Simulation summary

## antifluorite Mg2Sn [Fm-3m]
HSE06 results
calculated VBM–CBM gap: 0.16 eV
measured: band gap = 0.33 eV (0 K, indirect)

## MgSnS2, sheet, +4% uniaxial strain along a shortest lattice vector
HSE06@PBE results
calculated VBM–CBM gap: 2.15 eV

## orthorhombic Zn₃MgO₄ [Amm2, orthorhombic], -2% uniaxial strain along [010]
WC results
E_strained − E_unstrained: 1.343 meV per atom
longitudinal stress in uniaxial tension (+) or compression (−): -1.895 GPa

## cubic BFN (Ba₂FeNbO₆) [Fm3̄m, cubic]
MACE-MPA-0 (machine-learned potential) results
V/N: 13.9 Å³/atom

## cubic Ga₄AsSb₃ [P4̄3m, cubic]
PBE results
ΔHf: -0.21 eV per atom

## CuVSSe [Pmm2], +1% biaxial strain in the (001) plane
LDA results
net magnetization: 0.50 μ_B/atom

## cubic ferrous sulfide (FeS) [F4̄3m, cubic]
r2SCAN results
net magnetization: 0.48 μ_B/atom

## NaCl-type rubidium iodide, at 4.5 GPa
r2SCAN results
V/N: 40.4 Å³/atom
measured: RbI (Fm-3m) at ambient pressure: volume = 49.21 Å³/atom (diffraction)

## tetragonal CuCoLaSi₂ [I4̄m2, tetragonal]
PBEsol results
V/N: 16.1 Å³/atom

## monoclinic Sn₄S₂TeSe [Pm, monoclinic], at 3 GPa
PBEsol results
V/N: 24.6 Å³/atom

## tetragonal PbGeTi₂O₆ [P4/mmm, tetragonal]
SevenNet-l3i5 (machine-learned potential) results
V/N: 12.1 Å³/atom

## orthorhombic NbCl₂I₂ [Immm, orthorhombic]
PET-OMat-S+D3(BJ) (machine-learned potential) results
ΔHf: -1.18 eV per atom

## monoclinic Sr₄ICl₇ [Pm, monoclinic], on the lattice of Ba4ICl7
HSE06@PBE results
calculated VBM–CBM gap: 5.68 eV

## tetragonal SnInTe₂ [P4/mmm, tetragonal], -0.5% biaxial strain in the (001) plane
LDA results
D(E) averaged from about 0.2 eV below to about 0.2 eV above EF: 0.411 states/eV per atom
mean Fermi speed: 6.195 10⁵ m/s
E_strained − E_unstrained: 0.570 meV per atom
average in-plane stress (tensile positive): -0.478 GPa

## orthorhombic IrPtGeSi [Pmn2₁, orthorhombic]
PBE results
D(E) averaged from about 0.2 eV below to about 0.2 eV above EF: 0.148 states/eV per atom

## tetragonal TiAl₂SrO₆ [I4̄2m, tetragonal]
HSE06 results
calculated minimum vertical band gap: 3.117 eV

## rutile VO2 [P42/mnm], spins alternating (110) planes
PBE results
mass per unit volume: 4.605 g cm⁻³
nearest-neighbor distance averaged over all atoms: 1.919 Å
measured: VO2 (tetragonal, P42/mnm): density = 4.65 g/cm³ (theoretical density)

## Al2O3 [Pna21]
PBEsol results
remark: doubtful
harmonic average of the effective mass of holes over crystal directions: 4.573 m_0

## WCrO6 [P21/m], +3% biaxial strain in the (001) plane
rev-vdW-DF2 results
V/N: 12.4 Å³/atom

## monoclinic Al₃In₂Sc₂N₇ [Cm, monoclinic], -0.75% biaxial strain in the (001) plane
PBEsol results
cell length a: 9.597 Å
b-axis length: 4.397 Å
c: 6.964 Å
mass per unit volume: 5.707 g cm⁻³
nearest-neighbor distance averaged over all atoms: 2.055 Å
d_min(In–first shell): 2.200 Å

## Mg3HgO4 [P2/m]
PBE results
Voigt–Reuss–Hill shear modulus: 56.77 GPa
E_Hill: 149.3 GPa
VRH Poisson's ratio: 0.315
aggregate compressional wave velocity VP: 5.788 km s⁻¹
transverse sound velocity vt of the polycrystalline aggregate: 3.006 km s⁻¹

## monoclinic Hf₂CN [Pm, monoclinic]
r2SCAN results
D(E) averaged from about 0.4 eV below to about 0.4 eV above EF: 0.208 states/eV per atom

## monoclinic SnSi₃C₂Ge₂ [Cm, monoclinic], +0.5% biaxial strain in the (001) plane
PBE results
D(E) averaged from about 0.2 eV below to about 0.2 eV above EF: 0.073 states/eV per atom
E_strained − E_unstrained: 0.422 meV per atom
average in-plane stress (tensile positive): 0.860 GPa

## CeOS [F-43m]
r²SCAN+D3(BJ) results
remark: doubtful: the cell is unstable against strain in DFT
elastic stiffness coefficient c11: 194.2 GPa
elastic stiffness coefficient c12: 70.03 GPa
elastic stiffness coefficient c44: -183.3 GPa

## 3C-SiC [F-43m], +2% uniaxial strain along [001]
PBE results
lowest zone-centre optic mode frequency (negative when imaginary): 764.8 cm-1

## orthorhombic SnHfO₄ [Cmmm, orthorhombic], +2.4% uniaxial strain along [001], other dimensions held
PBEsol results
remark: without LO-TO splitting
top zone-centre optical mode: 736 cm-1

## MoWO6 [P4mm], +2.25% biaxial strain in the (001) plane
HSE06@PBE results
calculated minimum vertical band gap: 1.762 eV

## Ti2CoAl3 [P4mm], at 5 GPa
PET-MAD-S 1.6 (machine-learned potential) results
V/N: 14.0 Å³/atom

## HfSnSSe3 [P3m1], at 4.5 GPa
PBE+D3(BJ) results
V/N: 21.9 Å³/atom

## monoclinic Br₂Cl₃F₃ [Cm, monoclinic], +1.5% biaxial strain in the (001) plane
PBE+D3(BJ) results
distance from bromine to the furthest atom in its first coordination sphere: 2.575 Å
(001) out-of-plane strain: -1.036 %

## Co4MgPb [P-6m2], at 10 GPa
PBEsol results
D(E) averaged from about 0.2 eV below to about 0.2 eV above EF: 1.669 states/eV per atom
spin polarisation in the vicinity of the Fermi level: -63.04 %
maximum local spin moment: 1.333 Bohr magnetons

## orthorhombic MoHfSi [Pnma, orthorhombic], +1.5% biaxial strain in the (001) plane
PBEsol results
distance from silicon to the furthest atom in its first coordination sphere: 2.869 Å
(001) out-of-plane strain: -0.941 %